Sc<sub>8</sub>O<sub>11</sub> [P-1] by DFT (r2SCAN) → volume 12.5 Å³/atom
Hf<sub>2</sub>Te<sub>4</sub>O<sub>11</sub>Cl<sub>2</sub> [P-1] by r²SCAN, of the electrons alone, at long wavelengths → birefringence 0.213, refractive index 2.072
La<sub>4</sub>Si<sub>3</sub> [C2/c] by DFT (r2SCAN) → density 5.29 g/cm³, energy above competing phases 156 meV/atom, cohesive energy 4.86 eV/atom, states at Fermi level 0.76 per eV per atom
silver indium ditelluride [Pmc2<sub>1</sub>] by r²SCAN with spin-orbit coupling → linear coefficient of the valence edge's spin splitting in r2SCAN 0.09 eV Å, valley splitting of the valence edge in r2SCAN 0.000 meV
PtK<sub>3</sub>H<sub>6</sub> [Cmmm] by DFT (r2SCAN) → calculated band gap 3.35 eV
La2Te2S [Cmc21] by r²SCAN+rVV10 → density 5.66 g/cm³, energy above competing phases 41 meV/atom, cohesive energy 5.38 eV/atom
YTe<sub>7</sub> [Pm-3m], wavelength: 532, thickness: 10 by DFT (PBE) → chroma C* 17, share of sunlight that a flat surface absorbs 12 %, share of daylight that a film 10 nm thick passes 53 %, width of the hyperbolic range of photon energy 0.00 eV
GaAgGeSe<sub>4</sub> [I-4] by r²SCAN+rVV10 → energy of formation -0.44 eV/atom
InPb<sub>2</sub>SbO<sub>6</sub> [R3] by DFT (r2SCAN) → net moment 0.00 μB/atom
ScCuPbS<sub>3</sub> [Cmcm] by r²SCAN, of the electrons alone, at long wavelengths → refractive index 3.183, birefringence 0.103
GaLaSi [I4<sub>1</sub>md] by DFT (r2SCAN) → calculated band gap 0.00 eV
Au<sub>2</sub>ZnO<sub>4</sub> [P2<sub>1</sub>/c] by hybrid DFT (HSE06) → calculated least direct gap 2.72 eV
MoZr<sub>6</sub>Sb<sub>2</sub> [P-62m] by DFT (r2SCAN) → density 7.43 g/cm³, energy above competing phases 34 meV/atom, cohesive energy 5.48 eV/atom, states at Fermi level 0.62 per eV per atom
CePbBa<sub>2</sub>O<sub>6</sub> [R-3] by the Bethe-Salpeter equation (on r²SCAN's bands) → total oscillator strength of the first bright exciton 0.16 per nm³, height of the lowest singlet exciton above the lowest triplet 155.5 meV, best-polarised oscillator strength of the first bright exciton 0.5 per nm³, binding energy of the lowest singlet exciton by the Bethe-Salpeter equation 0.729 eV, height of the first bright exciton above the lowest singlet 437 meV
RbVTeO6 [Ima2] by r²SCAN+rVV10 (remark: without LO-TO splitting) → top optical phonon 1007 cm-1
thallium indium sulfide-III by r²SCAN, of the electrons alone, at long wavelengths → refractive index 2.964, birefringence 0.357; vs measured: TlInS2 (C2/c): refractive index = 2.7 (at 700 nm, in the basal plane, 300 K, reflection and transmission)
GaHg<sub>3</sub>OF<sub>7</sub> [P3m1] by r²SCAN with spin-orbit coupling → overall share of the conduction edge's spins on one axis in r2SCAN 50 %, valley splitting of the valence edge in r2SCAN 0.000 meV
CsTlWO4 [P-1] by DFT (r2SCAN) → static permittivity 12.1
scheelite-type potassium tetraoxotechnetate(VII) by r²SCAN, of the electrons alone, at long wavelengths → refractive index 1.647, birefringence 0.040
TlK<sub>2</sub>SbS<sub>3</sub> [Cm] by r²SCAN+rVV10 → net moment 0.00 μB/atom
RhRuSb<sub>2</sub> [P2<sub>1</sub>/c], spin polarization neglected by DFT (r2SCAN) → energy of formation -0.39 eV/atom
SrLiBr<sub>3</sub> [P6<sub>3</sub>/mmc] by a symmetry test for piezoelectricity → largest harvesting figure e31,f²/ε 0.0 GPa, hydrostatic piezoelectric coefficient 0.0 pC/N, largest piezoelectric shear coefficient 0.0 pC/N, largest coupling of a shear thickness vibration 0.0 %
vacancy-ordered double perovskite cesium hexaiodozirconate, element: Cs by r²SCAN+rVV10, harmonic → root-mean-square displacement of Cs along one axis at 298 K by r2SCAN with dispersion forces 0.200 Å
TiPbSe<sub>2</sub> [R-3m] by DFT (r2SCAN) (remark: the magnetic order is undecided) → largest atomic moment 0.46 μB, magnetisation 0.00 T, size of the spin polarisation at Fermi level 0.0 %, lead of parallel spins over the best other order 0.0 meV per magnetic atom